DFT results

At the DFT-PBEsol level, Na4MgCdCl8 [P2/m] shows a compression modulus of 28 GPa.
According to PET-MAD-S 1.6 (machine-learned potential), NaCl-type SnSe has a compression modulus of 50 GPa. Experimentally, SnSe (alpha-SnSe, GeS type, orthorhombic Pnma) has a bulk modulus of 31.1 GPa (synchrotron powder XRD in DAC).
At the PET-OMAD-S (machine-learned potential) level, Nb$_5$TaN$_6$ [P$\bar{6}$2m, no. 189] shows a compression modulus of 298 GPa.
At the MACE-MPA-0+D3(BJ) (machine-learned potential) level, GaIn$_5$As$_6$ [Pm, no. 6] shows a compression modulus of 58 GPa.
At the AM05 level, Ag2TaSbO6 [R-3] shows a compression modulus of 179 GPa.
According to MACE-MPA-0 (machine-learned potential), Al$_2$Ga$_2$SiO$_8$ [C2/m, no. 12] has a compression modulus of 173 GPa.
At the SevenNet-l3i5 (machine-learned potential) level, Hg$_2$Rb$_3$KO$_4$ [Amm2, no. 38] shows a compression modulus of 22 GPa.
At the PET-OMat-S (machine-learned potential) level, Zr2Ti2VN5 [Immm] (remark: not the ground state) shows a compression modulus of 242 GPa.
According to DFT (LDA), In$_2$Al$_2$P$_2$AsSb [Pmm2, no. 25] has a compression modulus of 68 GPa.
According to DFT-PBEsol, B$_4$AsN$_3$ [P$\bar{4}$3m, no. 215] has a compression modulus of 269 GPa.
According to PET-OMat-S (machine-learned potential), WPN [P3m1, no. 156] has a compression modulus of 247 GPa.
According to Stillinger-Weber (force field), monoclinic Cd₄STeSe₂ [Pm] has a compression modulus of 52 GPa.